When La2FeCoO6 in P-1 is calculated with PET-OMat-S (machine-learned potential), the volume is 11.8 A^3/atom.

When Cs2CuInI6 in Fm-3m is calculated with DFT (PBE), the lowest q = 0 optical phonon frequency ν_opt (minus sign if imaginary) is -26.94 1/cm.

We ran HSEsol on ZrSe2 in P4_2/nmc and found that its calculated smallest valence-to-conduction band gap at the same k-point is 1.194 eV. Measurements on ZrSe2 (P-3m1) find a smallest direct gap of 1.61 eV.

When Sr2CrWO6 in Fm-3m is calculated with DFT (PBEsol) (remark: doubtful), the max. atomic spin moment ms is 2.136 Bohr magnetons.

We ran DFT (PBEsol) on wurtzite AlN in P63mc (on the lattice of GaN) and found that its calculated bandgap is 3.49 eV. In experiments on unstrained AlN (adamantine, P63mc), the band gap is 6.2 eV (300 K).

When NaLiS2 in P6_3/mmc (-0.8% uniaxial strain along [1-100]) is calculated with DFT (PBEsol), the conduction-band effective mass is 0.37 m₀.

We ran DFT (PBE) on Li2TiWO6 in Pmm2 (remark: doubtful) and found that its orientationally averaged effective hole mass (harmonic average) is 1.633 m₀.

When MgZnO2 in P3m1 is calculated with r2SCAN meta-GGA, the calculated smallest valence-to-conduction band gap at the same k-point is 2.091 eV. In experiments on MgZnO2 (alloy, P63mc), the band gap is 4.5 eV (film).

We ran DFT-LDA on Pt2Al3 in P-3m1 (at 16 GPa) and found that its near-Fermi-level density of states (DOS, window half-width ≈ 0.2 eV) is 0.160 states/eV per atom.

When ZrMnNi2 in Amm2 is calculated with AM05, the magnetic moment per atom is 0.93 μB/atom.

We ran DFT (PBEsol) on OsTcO6 in P4/mmm (at 16 GPa) and found that its a-axis lattice constant is 5.167 angstrom, its lattice parameter c is 3.648 angstrom, its calculated density is 6.551 g cm⁻³, its nearest-neighbor distance averaged over all atoms is 1.824 angstrom, its shortest Os–neighbor distance in the first coordination shell is 1.824 angstrom and its ΔV/V is -5.609 %.

When Ti5MoN6 in C2/m (-2.4% uniaxial strain along [001]) is calculated with DFT (PBEsol), the near-Fermi-level density of states (DOS, window half-width ≈ 0.4 eV) is 0.429 states/eV per atom, the E(ε) − E(0) is 7.503 meV per atom and the axial stress under uniaxial loading (tensile positive) is -10.70 GPa.

We ran MACE-MPA-0 (machine-learned potential) on TiTaAlC in P-3m1 (P-3m1 order with 17% unlike pairs) and found that its volume is 14.1 A^3/atom.

When HfTa4C5 in Immm (+0.5% uniaxial strain along [001]) is calculated with DFT (PBE), the near-Fermi-level density of states (DOS, window half-width ≈ 0.2 eV) is 0.273 states/eV per atom, the E(ε) − E(0) is 0.357 meV per atom and the axial stress under uniaxial loading (tensile positive) is 2.365 GPa.

We ran rev-vdW-DF2 on a 2D sheet of WMoO6 (+1.5% uniaxial strain along a shortest lattice vector) and found that its orientationally averaged effective hole mass (harmonic average) is 1.137 m₀, its E(ε) − E(0) is 2.190 meV per atom and its uniaxial membrane stress (negative in compression) is 2.604 N/m.

We ran r2SCAN meta-GGA on a 2D sheet of AlGaCuS4 and found that its near-Fermi-level density of states (DOS, window half-width ≈ 0.2 eV) is 0.287 states/eV per atom.